## Cr7C3 (Pnma)
SCAN results
lattice parameter a: 4.468 angstrom
b: 6.820 angstrom
c lattice constant: 12.040 angstrom
experiment: a = 4.526, b = 7.01, c = 12.142 Å (diffraction, on the paper's own axes)

## geversite (PtSb2)
revPBE+D3 results
lattice parameter a: 6.434 angstrom
experiment: a = 6.43 Å (powder X-ray diffraction with silicon standard)

## LaNiC2 (Amm2)
BLYP results
lattice parameter a: 4.079 angstrom
b: 4.612 angstrom
c lattice constant: 6.267 angstrom
experiment: a = 3.96, b = 4.564, c = 6.203 Å (orthorhombic Amm2, powder XRD, on the paper's own axes)

## YPtSb (F-43m)
revPBE+D3 results
lattice parameter a: 6.505 angstrom
experiment: a = 6.538 Å (polycrystal, powder X-ray diffraction at room temperature)

## Zn2In2S5 (R3m)
revPBE+D3 results
lattice parameter a: 3.852 angstrom
c lattice constant: 45.189 angstrom
experiment: a = 3.85, c = 46.27 Å (IIIa, 300 K)

## half-Heusler MnPtSn
LDA results
lattice parameter a: 6.045 angstrom
experiment: a = 6.25 Å (cubic half-Heusler, 300 K, powder XRD)

## TeI4 (I41/amd)
r²SCAN+D3 results
lattice parameter a: 16.996 angstrom
c lattice constant: 11.859 angstrom
experiment: a = 16.12, c = 11.2 Å (tetragonal, X-ray diffraction)

## K2S (Fm-3m)
rVV10 results
lattice parameter a: 7.377 angstrom
experiment: a = 7.39 Å (fluorite, X-ray diffraction)

## BaCuTeF (P4/nmm)
AM05 results
lattice parameter a: 4.369 angstrom
c lattice constant: 9.358 angstrom
experiment: a = 4.43, c = 9.371 Å (cell quoted from ICSD entry 245624)

## Ni2MnIn (Fm-3m)
r²SCAN+rVV10 results
lattice parameter a: 6.001 angstrom
experiment: a = 6.069 Å (L21, 298 K)

## cattierite (CoS2)
revPBE+D3 results
lattice parameter a: 5.404 angstrom
experiment: a = 5.536 Å (cubic)

## Ni2VGa (Fm-3m)
rev-vdW-DF2 results
lattice parameter a: 5.768 angstrom
experiment: a = 5.806 Å (diffraction)

## polydymite (Ni3S4)
PBE results
lattice parameter a: 9.463 angstrom
experiment: a = 9.48 Å

## defect chalcopyrite ZnGa2Se4 (I-4)
revPBE results
lattice parameter a: 5.704 angstrom
c lattice constant: 11.181 angstrom
experiment: a = 5.496, c = 10.99 Å (defect chalcopyrite, 298 K, structure uncertain)

## NaVSi2O6 pyroxene
vdW-DF-cx results
lattice parameter a: 9.724 angstrom
b: 8.723 angstrom
c lattice constant: 5.252 angstrom
beta: 106.47 °
experiment: a = 9.634, b = 8.741, c = 5.296 Å (on the paper's own axes)

## hexagonal MnPtGa (P63/mmc)
rev-vdW-DF2 results
lattice parameter a: 4.325 angstrom
c lattice constant: 5.476 angstrom
experiment: a = 4.334, c = 5.583 Å (single crystal, 300 K, single-crystal X-ray diffraction)

## BaTi5O11 (P21/c)
HSE06+D3 results
lattice parameter a: 7.460 angstrom
b: 13.921 angstrom
c lattice constant: 9.828 angstrom
beta: 130.21 °

## Eu3In2P4 (Pnnm)
AM05 results
lattice parameter a: 6.404 angstrom
b: 15.731 angstrom
c lattice constant: 4.242 angstrom
experiment: a = 6.699, b = 16.097, c = 4.271 Å (90 K, diffraction, on the paper's own axes)

## ZnAl2O4 spinel
r²SCAN+rVV10 results
lattice parameter a: 8.062 angstrom
experiment: a = 8.088 Å (spinel, 298 K)

## A15 Cr3Ir
vdW-DF-cx results
lattice parameter a: 4.610 angstrom
experiment: a = 4.685 Å (diffraction)

## Co3O4 (Fd-3m)
AM05 results
lattice parameter a: 7.983 angstrom
experiment: a = 8.083 Å (spinel)

## K2AgIn3Se6 (C2/c)
rVV10 results
lattice parameter a: 11.848 angstrom
b: 11.845 angstrom
c lattice constant: 21.541 angstrom
beta: 98.23 °

## SmScO3 (Pnma)
revTPSS results
lattice parameter a: 5.782 angstrom
b: 7.974 angstrom
c lattice constant: 5.522 angstrom
experiment: a = 5.762, b = 7.967, c = 5.534 Å (diffraction, on the paper's own axes)

## Sm2O3 (C2/m)
vdW-DF3-opt2 results
lattice parameter a: 14.191 angstrom
b: 3.612 angstrom
c lattice constant: 8.848 angstrom
beta: 99.83 °
experiment: a = 14.16, b = 3.621, c = 8.84 Å (powder X-ray diffraction, on the paper's own axes)